DFT results

| Compound | Symmetry | Case | measured | Method | Remark | Result |
|---|---|---|---|---|---|---|
| Ti3Ru2Cu | P4/mmm, tetragonal | - | - | r²SCAN | - | cell volume per atom 14.4 Å3/atom |
| Sr2OsH6 | Fm-3m | - | - | CAM-B3LYP | - | theoretical largest energy gap near the Fermi level 6.801 eV; theoretical E_LUMO − E_HOMO 6.801 eV |
| LuSb2O4Cl | P4/mmm, tetragonal | point defect S(O), 1/16 substitution | - | HSE | doubtful: the cells may differ in a second way, such as a distortion that only some of them made, so their differences needn't come from the stated change | theoretical largest energy gap near the Fermi level 3.330 eV; theoretical E_LUMO − E_HOMO 3.330 eV |
| Li2O | Fm-3m, cubic | point defect Ni(Li), 1/32 substitution | - | r²SCAN | - | unit-cell parameter a 4.593 Å; average of the 4 shortest interatomic distances from the doping site 2.075 Å; volume change per atom 1.298 % |
| (10-11)-oriented Pd2AgSn4 surface | R-3m, rhombohedral | thickness t = 3.7 Å | - | HSE | - | work function Φ 4.30 eV |
| WCoRh7 | Fmm2, orthorhombic | - | - | r²SCAN | - | magnetization M 0.16 μB/atom |
| CaIr2Ge2 | I4/mmm, tetragonal | - | - | TM | - | density of states within about 0.4 eV of the Fermi energy 0.303 states/eV per atom |
| (11-20)-oriented ordered Hg0.75Zn0.25Se0.5Te0.5 surface | R3m, rhombohedral | thickness t = 8.8 Å | - | r²SCAN | - | mean NN distance 2.599 Å; slab thickness between the outermost nuclei 7.569 Å; shortest interatomic distance 2.427 Å |
| Sr2Au | I4/mcm, tetragonal | point defect Cu(Au), 1/8 substitution | - | GGA-PBEsol | - | density of states within about 0.4 eV of the Fermi energy 0.794 states/eV per atom |
| Hf3Nb3CoSb2 | P-62m, hexagonal | - | - | MACE-MPA-0 (machine-learned potential) | - | elastic stiffness constant C44 76.14 GPa; maximum zone-centre phonon frequency ω_max of the modelled cell 186.5 cm^-1; Hill-averaged Poisson ratio 0.350; polycrystalline longitudinal sound velocity 4.736 km/s; polycrystalline transverse sound velocity 2.272 km/s; Debye temperature ΘD from the average sound velocity 283.5 K |
| Hf3Zr3CoSb2 | P-62m, hexagonal | point defect V(Sb)^{0}, supercell of 27 atoms | - | GGA-PBEsol | - | density of states within about 0.4 eV of the Fermi energy 0.950 states/eV per atom |
| Au2InSn3 | P-6m2, hexagonal | - | - | AM05 | - | density of states within about 0.4 eV of the Fermi energy 0.453 states/eV per atom |
| ZrVTe4 | - | point defect As(Te) (next to 1 V and 2 Zr) in a sheet, 1/24 substitution | - | HSE | - | total spin magnetic moment of the cell 9.075 μ_B; maximum local spin moment 1.921 μ_B |
| KAuSe | Cmcm, orthorhombic | - | volume 29.27 Å³/atom (diffraction) | WC | doubtful: it relaxed to a cell whose proportions differ from the given one's by over 8% | cell volume per atom 28.8 Å3/atom |
| ordered TiMnCoGa0.5Al0.5 | P-4m2, tetragonal | point defect Co(Ti)^{0} (site 2 of 2), supercell of 32 atoms | - | r²SCAN | doubtful | density of states within about 0.4 eV of the Fermi energy 0.685 states/eV per atom; near-EF spin polarization -27.50 %; total spin magnetic moment of the cell 37.14 μ_B; maximum local spin moment 3.656 μ_B |
| (010)-oriented SnSi6C surface | Cm, monoclinic | thickness t = 5.5 Å | - | GGA-PBEsol | - | surface energy γ 1.08 J m⁻² |
| (100)-oriented IrIn3 surface | Pnma, orthorhombic | thickness t = 3.7 Å | bulk IrIn3 (P42/mnm): band gap 0 eV (metallic, no gap) | r²SCAN | - | theoretical band gap Eg 0.00 eV |
| (100)-oriented YRh2Zn2 surface | P4/mbm, tetragonal | thickness t = 18.0 Å | - | HSE12 | doubtful: it includes the strain energy of another functional's geometry | surface energy γ 1.78 J m⁻² |
| Cs2NiCl5 | I4mm, tetragonal | - | - | GGA-PBEsol | - | elastic stiffness constant C33 18.82 GPa; elastic stiffness constant C44 7.49 GPa; maximum local spin moment 0.646 μ_B; Hill-averaged Poisson ratio 0.281; polycrystalline longitudinal sound velocity 2.429 km/s; polycrystalline transverse sound velocity 1.341 km/s |
| Y2MnS4 | Cmc21, orthorhombic | point defect V(Y)^{0} (7-fold site), supercell of 28 atoms | - | LC-ωPBE | not the ground state | theoretical E_LUMO − E_HOMO 3.844 eV; total spin magnetic moment of the cell 17 μ_B; maximum local spin moment 4.556 μ_B |
| Tl3AsSe3 | R3m, rhombohedral | point defect As(Se)^{0}, supercell of 28 atoms | - | GGA-PBEsol | doubtful | total spin magnetic moment of the cell 0.349 μ_B; maximum local spin moment 0.070 μ_B |
| Ni2AgSn | - | (100) film, about 9 Å thick ({0001} on the underlying hexagonal axes), with Ge for the outermost Sn | - | HSE12 | - | theoretical band gap Eg 0.00 eV |
| ZrFe5Ga7 | C2, monoclinic | - | - | PBEsol+DMFT | - | largest local d moment surviving at long times in the paramagnet 1.690 μ_B; largest unscreened (instantaneous) d-shell local moment 2.272 μ_B |
| Hf2Pt9Ga | P4/mmm, tetragonal | point defect Ga(Pt)^{0} (site 2 of 4), supercell of 24 atoms | - | HSE | - | density of states within about 0.4 eV of the Fermi energy 0.193 states/eV per atom |
| KAg2VO4 | I-42m, tetragonal | point defect Va(V)^{0}, 32-atom supercell, referenced to the pure elements | - | AM05 | doubtful: it includes the strain energy of another functional's geometry | defect formation enthalpy ΔHf 12.86 eV |
| MgHgZnSe3 | P3m1, trigonal | point defect Tl(Hg), 1/4 substitution | - | HSE | - | theoretical E_LUMO − E_HOMO 0.000 eV |
| YBiO2I2 | - | point defect Br(I) (next to 1 Bi, 4 I, 4 O and 4 Y) in a sheet, 1/8 substitution | - | MACE-MPA-0 (machine-learned potential) | - | substitution energy -0.57 eV |
| CrMnSb2O8 | Cmmm | - | - | PET-OMat-S (machine-learned potential) | not the ground state; without LO-TO splitting | ω_max(Γ) 714 cm^-1 |
| TaMnGe | P-62m | - | - | r²SCAN | doubtful | ΔEf -0.32 eV/atom |
| NaMg2AlS4 | I-42m, tetragonal | - | - | HSE | - | theoretical band gap Eg 4.48 eV |
| A15 Nb3Al | - | point defect Re(Nb), 1/24 substitution | - | GGA-PBEsol | - | substitution energy -0.29 eV |
| SrCa2N2 | P-3m1, trigonal | point defect Si(N), 1/12 substitution | - | r²SCAN | - | unit-cell parameter a 4.019 Å; lattice parameter c 6.975 Å; average of the 7 shortest interatomic distances from the doping site 3.028 Å; volume change per atom 5.774 % |